With hybrid DFT (HSE06), we obtain for ZnMoO4 (space group I41/a) (at 4 GPa) (remark: without LO-TO splitting) a highest optical phonon frequency at Γ of 915 cm^-1. As measured, ZnMoO4 (P2/c) at ambient pressure has a highest zone-centre phonon of 878 cm⁻¹ (powder, FT-Raman). With N12, we obtain for Mg2HgSSe2 (space group P3m1) (remark: without LO-TO splitting) a highest optical phonon frequency at Γ of 330 cm^-1. Calculations on TiNbCuAl3 (space group R3m) with PET-OMAD-S (machine-learned potential) (remark: without LO-TO splitting) yield a highest optical phonon frequency at Γ of 525 cm^-1. Calculations on TiAlO3 (space group R-3) (+1% equibiaxial strain in (0001), other strain components zero) with DFT (PBEsol) (remark: without LO-TO splitting) yield a highest optical phonon frequency at Γ of 694 cm^-1. With SOGGA, we obtain for Hg2Zn2STe3 (space group Pm) (remark: without LO-TO splitting) a highest optical phonon frequency at Γ of 246 cm^-1. With hybrid DFT (HSE06), we obtain for Ga2SbS4 (space group I4/m) (+2.4% biaxial strain in the (001) plane) (remark: without LO-TO splitting) a highest optical phonon frequency at Γ of 395 cm^-1. Calculations on Mg2Cd3SSe4 (space group R3m) (+1.5% equibiaxial strain in (0001), other strain components zero) with DFT (PBEsol) (remark: without LO-TO splitting) yield a highest optical phonon frequency at Γ of 311 cm^-1. Calculations on AuSbS2 (space group Pnma) with optB88-vdW (remark: without LO-TO splitting) yield a highest optical phonon frequency at Γ of 306 cm^-1. Calculations on Ga5N3As2 (space group R3m) ((10-10) biaxial strain, ε = +2%) with CHGNet 0.3.0 (machine-learned potential) (remark: without LO-TO splitting) yield a highest optical phonon frequency at Γ of 506 cm^-1. Calculations on Cs2PbCl4Br2 (space group I4/mmm) (constrained to the Cs2GeCl4Br2 lattice) with DFT-LDA (remark: without LO-TO splitting) yield a highest optical phonon frequency at Γ of 253 cm^-1. Calculations on CsBi2F7 (space group Cmmm) (pressure: 2.5 GPa) with DFT (r2SCAN) (remark: without LO-TO splitting) yield a highest optical phonon frequency at Γ of 477 cm^-1. With DFT (PBEsol), we obtain for La4N3 (space group I4/mmm) (remark: without LO-TO splitting) a highest optical phonon frequency at Γ of 339 cm^-1. Calculations on HfTiNb8 (space group Cmmm) ((010) biaxial strain, ε = +3%) with DFT (r2SCAN) (remark: without LO-TO splitting) yield a highest optical phonon frequency at Γ of 228 cm^-1. With DFT (PBEsol), we obtain for Al5NAs4 (space group Imm2) (on the lattice of Ga5NAs4) (remark: without LO-TO splitting) a highest optical phonon frequency at Γ of 638 cm^-1. With PET-OMat-S (machine-learned potential), we obtain for Mn4InAl (space group Cmmm) (remark: without LO-TO splitting) a highest optical phonon frequency at Γ of 321 cm^-1. With DFT (r2SCAN), we obtain for BaMgPH (space group P6_3mc) ((0001) biaxial strain, ε = -2%) (remark: without LO-TO splitting) a highest optical phonon frequency at Γ of 1200 cm^-1.